When wurtzite zinc oxide (shear strain of +6.75% between the [0001] and [1-100] directions) is calculated with rSCAN, the energy relative to the unstrained cell is 6.566 meV/atom and the shear stress is 2.644 GPa.
We ran EAM (force field) on Pt8NiPd (P4/m, #83) ((001) plane strained biaxially by +0.8%) (remark: without LO-TO splitting) and found that its highest zone-center phonon frequency is 192 cm-1.
We ran EAM (force field) on TiCoNi (Imma, #74) and found that its highest zone-centre vibration of the computed cell is 408.8 cm⁻¹.
We ran LDA (VWN) on 2H-tantalum ditelluride and found that its computed band gap is 0.00 eV. In experiments on TaTe2 (C2/m), the band gap is 0 eV (metallic, no gap).
When Al3PAs2 (P3m1) (at 6 GPa) is calculated with DFT (r2SCAN) (remark: without LO-TO splitting), the highest zone-center phonon frequency is 469 cm-1.
We ran DFT (PBEsol) on YFCl2 (C2/c, #15) and found that its formation energy is -2.96 eV/atom.
When ScRhCuAl (F-43m) is calculated with hybrid DFT (HSE06), the volume is 15.0 Å³/atom.
When Sn2GeSiAs4 (I-42m, #121) is calculated with DFT (r2SCAN), the density of states within about 0.2 eV of the Fermi level is 0.361 states/eV per atom.
When Sr2SbBr (R-3m, #166) is calculated with DFT (r2SCAN), the formation energy is -1.75 eV/atom.
When TaW3Rh2 (Cmmm, #65) is calculated with DFT (r2SCAN), the density of states within about 0.2 eV of the Fermi level is 0.535 states/eV per atom, the Drude plasma energy (mean over directions) is 5.819 eV and the resistivity times mean free path, ρλ (mean over directions) is 9.564 10⁻¹⁶ Ω m².
When Pd2Ni (I4/mmm, #139) (uniaxial [001] strain of +1%) is calculated with BLYP, the density of states within about 0.2 eV of the Fermi level is 1.424 states/eV per atom, the mean Fermi velocity is 2.919 10⁵ m/s, the spin polarisation near the Fermi level is -68.80 % and the largest spin moment on one atom is 0.825 μB.
When BaTaNbO6 (Cm, #8) is calculated with HSE06+BSE, the binding energy of the lowest direct exciton is 1.132 eV, the energy of the lowest bright exciton is 4.409 eV and the refractive index at 589 nm with excitons is 2.073.
When ordered Mg0.8Hg0.2O (I4/m, #87) is calculated with PET-MAD-S 1.6 (machine-learned potential), the lowest optical phonon at the zone centre (negative if imaginary) is 99.10 cm⁻¹.
When In2AsN (P4/mmm, #123) (pressure: 8 GPa) is calculated with PET-OMat-S (machine-learned potential), the lowest optical phonon at the zone centre (negative if imaginary) is -160.9 cm⁻¹.
We ran CHGNet 0.3.0 (machine-learned potential) on TiGaSi (Cmcm, #63) (uniaxial [010] strain of +1.6%) and found that its volume is 15.4 Å³/atom.
We ran DFT (r2SCAN) on Ta3W2 (R-3m, #166) and found that its volume is 17.1 Å³/atom.
When W6ZnSi (Pm-3, #200) is calculated with DFT (PBEsol), the lowest optical phonon at the zone centre (negative if imaginary) is 119.7 cm⁻¹, the electron-phonon coupling constant λ is 0.434 and the electrons' mean free path at 300 K is 6.007 nm.
When GaAl3As2Sb2 (Cm, #8) is calculated with PBEsol+D3(BJ), the computed band gap is 0.50 eV.
We ran vdW-DF2 on zinc-blende cadmium telluride (F-43m, #216) and found that its volume is 39.4 Å³/atom. Measurements on it find a volume of 34.01 Å³/atom (diffraction).
We ran DFT (r2SCAN) on InAg4Sn (C2/m, #12) and found that its formation energy is 0.02 eV/atom.
When Rb2Cu2TeSe (Amm2, #38) is calculated with DFT (r2SCAN), the mean electron effective mass is 0.35 m_e.
When CoPdNi4 (Cmmm, #65) is calculated with DFT (PBEsol), the net magnetic moment is 0.79 μB/atom.
When wurtzite magnesium telluride is calculated with r²SCAN+rVV10, the volume is 33.4 Å³/atom. Experimentally, MgTe (P63mc) has a volume of 33.00 Å³/atom (diffraction).
When SrBi2HfO6 (R3, #146) (pressure: 4 GPa) is calculated with DFT (LDA), the computed band gap is 3.01 eV.